[r2SCANh] rocksalt barium sulfide in Fm3̄m, #225: formation energy = -2.47 eV/atom [observed: formation enthalpy = -111.2 kcal/mol (291 K)]
[GGA-PBE] Nd₃Ga₃Ge₂O₁₀S₃ in P6̄2c, #190: formation energy = -2.10 eV/atom
[B3LYP] zirconium dodecaboride in Fm3̄m, #225: formation energy = -0.20 eV/atom
[r2SCAN+D3] xenotime-type lutetium phosphate: formation energy = -3.30 eV/atom [observed: formation enthalpy = -1956 kJ/mol (powder, 298.15 K, oxide-melt solution calorimetry)]
[r²SCAN] LuAu₂ in I4/mmm, #139: formation energy = -0.91 eV/atom
[rVV10] copper sulfate in Pnma, #62: formation energy = -1.11 eV/atom [observed: formation enthalpy = -184.36 kcal/mol (chalcocyanite)]
[vdW-DF2] terbium scandate in Pnma, #62: formation energy = -3.89 eV/atom
[LAK] NaNO2 in Imm2: formation energy = -0.97 eV/atom [observed: formation enthalpy = -359 kJ/mol (rhombic, 298 K)]